First-principles data

1. orthorhombic YRuIn₂ intermetallic (Cmcm, no. 63): DFT-r2SCAN σ_abs/V for a small spherical nanoparticle in water at λ = 400–700 nm 12 μm²/μm³, σ_abs/V for a small spherical nanoparticle in water at λ = 700–1350 nm 6.5 μm²/μm³
2. orthorhombic cesium manganese tin sulfide (Cs₂MnSnS₄) (Fddd, no. 70): r²SCAN+rVV10 maximum spin moment within an atomic sphere 4.19 Bohr magnetons
3. tetragonal Li₅HgCd₄ intermetallic (P4/mmm, no. 123): DFT-r2SCAN calculated band gap 0.0 eV
4. HgUO2(TeO3)2 (C2/m): r²SCAN+rVV10 shifted to the HSE06 gap nb(589 nm) 2.05, 589 nm index of refraction with vibration direction approximately normal to (100) 2.05, refractive index n for 589 nm light polarised at 5° to the c axis 2.15
5. CaZn2Ge2 (P4/nmm): DFT-r2SCAN cell volume per atom 19 Å³/atom; vs experimental value: CaZn2Ge2 (I4/mmm): volume 19.23 Å³/atom (diffraction)
6. trigonal Na₆Po₂O (P3̄m1, no. 164): DFT-r2SCAN electron effective mass mn* (density of states) 0.17 m0, effective DOS Nc (T = 300 K) 1.7e+18 per cm³, energy distance from the lowest conduction band to the next 1.92 eV, hole effective mass 1.2 m0, hole density-of-states effective mass 1.7 m0, Nv at room temperature 5.5e+19 per cm³
7. cubic chromium manganese cobalt silicide (CrMnCoSi) (F4̄3m, no. 216): r²SCAN+SOC μ_orb of Mn (spins ∥ a) 0.007 Bohr magnetons, μ_orb of Co (spins ∥ a) 0.030 Bohr magnetons
8. cubic TiFeRuSn intermetallic (F4̄3m, no. 216): DFT-r2SCAN E_above_hull 83 meV atom⁻¹, cohesive energy per atom 5.06 eV/atom, crystal density 9.20 g/cc, ΔEf with SOC -0.335 eV/atom